Computed values

InAl2As3 (Imm2)
functional: PBEsol
volume per atom: 25 Å3/atom

Lu2S2Te (Immm)
functional: PBEsol+D3(BJ)
conduction-band effective mass: 0.31 m0

orthorhombic LaScO3 (Pnma), +1.6% biaxial strain in the (001) plane
functional: G0W0+BSE
refractive index at λ = 589 nm from the Bethe–Salpeter equation: 2.085
lab value: LaScO3 (Pnma): refractive index = 2.15 (film, ellipsometry at 400 nm)

Co2NiIn2 (R3m)
functional: PBEsol+SOC
DOS near EF (about ±0.2 eV): 1.310 states/eV per atom
largest on-site spin moment: 1.516 μ_B
maximum absolute local orbital moment: 0.115 μ_B

Rb2LiAlF6 (P-3m1)
functional: LDA
orientationally averaged electronic relative permittivity εr,∞: 2.025
directionally averaged long-wavelength refractive index: 1.423
Δn (ne − no): -0.006

Ra2LuBiO6 (C2/m), same cell size and shape as Ra2LaBiO6
functional: PBEsol
remark: without LO-TO splitting
highest Γ-point phonon frequency: 568 cm^-1

ordered Mg0.5Hg0.5BeTe2 (P3m1), same cell size and shape as CdHgBe2Te4
functional: GW (G0W0 from HSE06)
calculated direct band gap: 1.923 eV

ordered In0.8Al0.2N (I-4m2)
functional: HSE06
calculated bandgap: 1.1 eV

La2CuC (Immm), same cell size and shape as La2RuC
functional: PBEsol
bulk resistivity at room temperature: 43 micro-ohm cm

Ca3Sb2S4Te2 (R-3m), (0001) plane strained biaxially by -0.75%
functional: MACE-MPA-0+D3(BJ) (machine-learned potential)
remark: without LO-TO splitting
highest Γ-point phonon frequency: 300 cm^-1

CaAl2C2 (P-3m1), -3.6% biaxial strain in the (0001) plane
functional: PBEsol on HSE06 bands + spin-orbit coupling
direction-averaged μe at 300 K: 173.4 cm2/V·s
electron mobility μn (avg. in strained plane, T = 300 K): 231.4 cm2/V·s
μe at 300 K (⊥ strained plane): 57.21 cm2/V·s
Tr(μh)/3 at T = 300 K: 80.24 cm2/V·s
in-plane averaged hole mobility μh (strained plane, T = 300 K): 96.08 cm2/V·s
hole mobility perpendicular to the strained plane at 300 K: 48.56 cm2/V·s

Ca2La2Ir (P4/mmm)
functional: HSE06
remark: doubtful: it includes the strain energy of another functional's geometry
formation energy per atom: -0.4 eV/atom